First-principles data

According to DFT (PBEsol), Cl₃P₃Sr₂Zr₂ (Amm2) (at a pressure of 0.5 GPa) (remark: doubtful) has a D(E) averaged from about 0.2 eV below to about 0.2 eV above EF of 0.107 states/eV per atom.
At the DFT (PBEsol) level, Si₂Zr (I4/mmm) shows a D(E) averaged from about 0.2 eV below to about 0.2 eV above EF of 0.784 states/eV per atom and a mean carrier speed at the Fermi energy of 4.659 10⁵ m/s.
At the rev-vdW-DF2 level, NbSnSe2Te2 (P2/m) shows a D(E) averaged from about 0.2 eV below to about 0.2 eV above EF of 0.406 states/eV per atom.
According to DFT (LDA), AuFe₃ (Pm3̄m) has a D(E) averaged from about 0.2 eV below to about 0.2 eV above EF of 1.161 states/eV per atom, a mean carrier speed at the Fermi energy of 3.054 10⁵ m/s, an electron spin polarization in an energy window around EF of -20.78 % and a largest atomic spin magnetic moment of 2.337 Bohr magnetons.
At the DFT (PBEsol) level, PtZr (Pm3̄m) shows a D(E) averaged from about 0.2 eV below to about 0.2 eV above EF of 1.031 states/eV per atom and a mean carrier speed at the Fermi energy of 5.542 10⁵ m/s.
Measurements on Pt (Fm-3m) find a shear modulus of 63.7 GPa (fcc), a Young's modulus of 168 GPa (fcc), a C11 of 348.7 GPa (single crystal, 300 K, inelastic X-ray scattering) and a C12 of 250.7 GPa (single crystal, 300 K). At the DFT (PBE) level, Pt (Fm-3m) shows a D(E) averaged from about 0.2 eV below to about 0.2 eV above EF of 1.893 states/eV per atom, a mean carrier speed at the Fermi energy of 4.004 10⁵ m/s, a Hill-averaged shear modulus GH of 54.63 GPa, a modulus of elasticity (Hill average) of 152.6 GPa, an elastic tensor component C11 of 302.5 GPa and an elastic tensor component C12 of 218.0 GPa.
According to r²SCAN+rVV10, ReSeTe (P6̄m2) has a D(E) averaged from about 0.2 eV below to about 0.2 eV above EF of 0.669 states/eV per atom, an electron spin polarization in an energy window around EF of 40.30 % and a largest atomic spin magnetic moment of 0.891 Bohr magnetons.
According to PW91, gamma-N₃Nb₄ has a D(E) averaged from about 0.2 eV below to about 0.2 eV above EF of 0.401 states/eV per atom.
According to r²SCAN+rVV10, NbMoN2 (P-6m2) has a D(E) averaged from about 0.2 eV below to about 0.2 eV above EF of 0.436 states/eV per atom and a mean carrier speed at the Fermi energy of 4.952 10⁵ m/s.
At the DFT (PBEsol) level, Al₂Co₃Cu₃ (R3̄m) shows a D(E) averaged from about 0.2 eV below to about 0.2 eV above EF of 0.814 states/eV per atom, an electron spin polarization in an energy window around EF of -43.82 % and a largest atomic spin magnetic moment of 1.264 Bohr magnetons.
At the DFT (PBE) level, a 2D sheet of AlBrCuP (-0.5% equibiaxial in-plane strain) (remark: doubtful) shows a D(E) averaged from about 0.2 eV below to about 0.2 eV above EF of 0.508 states/eV per atom.
At the DFT (LDA) level, AsTe (Fm3̄m) (remark: doubtful) shows a D(E) averaged from about 0.2 eV below to about 0.2 eV above EF of 0.529 states/eV per atom and a mean carrier speed at the Fermi energy of 14.88 10⁵ m/s.
According to WC, CuMnP (P6̄2m) has a D(E) averaged from about 0.2 eV below to about 0.2 eV above EF of 0.690 states/eV per atom, an electron spin polarization in an energy window around EF of -35.59 % and a largest atomic spin magnetic moment of 1.637 Bohr magnetons.
At the DFT (PBE) level, NiPd₂PtSi₄ (Pm) shows a D(E) averaged from about 0.2 eV below to about 0.2 eV above EF of 0.294 states/eV per atom.
At the DFT (LDA) level, Co₂GeNi₂Si (P6̄m2) (at a pressure of 8 GPa) shows a D(E) averaged from about 0.2 eV below to about 0.2 eV above EF of 0.698 states/eV per atom.
According to DFT (PBEsol), CoFe₂Mn (Pmmm) (uniaxial strain ∥ [100]: -2.25%) has a D(E) averaged from about 0.2 eV below to about 0.2 eV above EF of 0.951 states/eV per atom, a mean carrier speed at the Fermi energy of 2.548 10⁵ m/s, an electron spin polarization in an energy window around EF of 52.65 %, a largest atomic spin magnetic moment of 2.500 Bohr magnetons, a ΔE vs. the undeformed cell of 3.470 meV atom⁻¹ and a tension-positive uniaxial stress of -4.663 GPa.
According to DFT (PBE), a 2D sheet of MoReS₇SeTi₂ has a D(E) averaged from about 0.2 eV below to about 0.2 eV above EF of 0.247 states/eV per atom.
At the LDA (VWN) level, AgNi (P4/mmm) (+2.4% [001] uniaxial strain, lateral dimensions fixed) shows a D(E) averaged from about 0.2 eV below to about 0.2 eV above EF of 1.518 states/eV per atom, a mean carrier speed at the Fermi energy of 2.469 10⁵ m/s, an electron spin polarization in an energy window around EF of -52.53 % and a largest atomic spin magnetic moment of 0.280 Bohr magnetons.
At the DFT (PBE) level, CuInLiS₃ (Imm2) (at a pressure of 3 GPa) shows a D(E) averaged from about 0.2 eV below to about 0.2 eV above EF of 0.388 states/eV per atom.
At the RPBE level, PdCu3As2 (P-4m2) shows a D(E) averaged from about 0.2 eV below to about 0.2 eV above EF of 0.343 states/eV per atom.
At the DFT (r2SCAN) level, Ru5Pt (P-6m2) (+0.75% biaxial strain in the (0001) plane) shows a D(E) averaged from about 0.2 eV below to about 0.2 eV above EF of 0.912 states/eV per atom, a ΔE vs. the undeformed cell of 2.871 meV atom⁻¹ and an average in-plane stress (tensile positive) of 4.624 GPa.
According to vdW-DF-cx, B2NSb (C2/m) (remark: doubtful) has a D(E) averaged from about 0.2 eV below to about 0.2 eV above EF of 0.086 states/eV per atom.
At the DFT (PBEsol) level, S₃Sb₄Te₃ (Immm) shows a D(E) averaged from about 0.2 eV below to about 0.2 eV above EF of 0.603 states/eV per atom.
According to DFT (PBEsol), CdPbSiTe₄ (R3m) has a D(E) averaged from about 0.2 eV below to about 0.2 eV above EF of 0.545 states/eV per atom.